Formula, Symmetry, System, Method, Remark, Result, expt.
GeSi6C, "Amm2, #38", under uniaxial strain of +1.5% in the [001] direction, DFT-r2SCAN, -, longest distance from Ge to its first shell of neighbours 2.370 Å; mean transverse strain -0.383 %, -
Zn2In2S5, "R3m, #160", -, r2SCAN+D3(BJ), -, calculated smallest direct gap 0.411 eV, "band gap 2.7 eV (IIIa, 300 K, direct, E perpendicular to c, absorption)"
Ta4IrAg3Al4, "Amm2, #38", 10 GPa, DFT-r2SCAN, -, lattice constant a 8.084 Å; lattice constant b 5.138 Å; lattice constant c 8.862 Å; density 12.16 g/cm³; mean distance to the nearest neighbour 2.614 Å; mean distance from the Ag site to its first shell of neighbours 2.710 Å, -
MgLiCuSnSTe3, P1, -, AM05, doubtful: it includes the strain energy of another functional's geometry, energy of formation -0.50 eV per atom, -
SrCd2YTe4, "Imma, #74", "Imma chemical order, 62% hetero-pairs", DFT-r2SCAN, -, density 6.041 g/cm³; mean distance to the nearest neighbour 3.090 Å; lattice constant a 8.923 Å; lattice constant b 12.56 Å; lattice constant c 8.944 Å, -
AgFeSnSe4, "Imma, #74", -1% (001) biaxial strain, DFT-r2SCAN, -, net moment 0.14 μB per atom, -
Ta3AgAu, "Fmm2, #42", ordered I4mm structure, DFT-PBEsol, -, density of states within about 0.4 eV of the Fermi level 0.584 states/eV per atom, -
Cd2SeTe, "P3m1, #156", shear strain of +3% between the [0001] and [11-20] directions, DFT-HSE06, -, calculated band gap 1.03 eV, -
TaWSSe3, "P-3m1, #164", -, rVV10, -, volume 21.4 Å³ per atom, -
TaMnRh6, "P4/mmm, #123", -, PBEsol+DMFT, -, largest lasting moment of a d shell in the paramagnet 3.533 μB; largest instantaneous moment of a d shell 3.725 μB, -
Ag2SiSe3, "Cc, #9", -, DFT-PBEsol, -, mean electron mass 0.08 electron masses, -
C7H3F2N, P21/m, at 2 GPa, HSE06+D3(BJ), -, volume 10.2 Å³ per atom, "C7H3F2N (P21/m) at ambient pressure: volume 11.80 Å³/atom (172 K, diffraction)"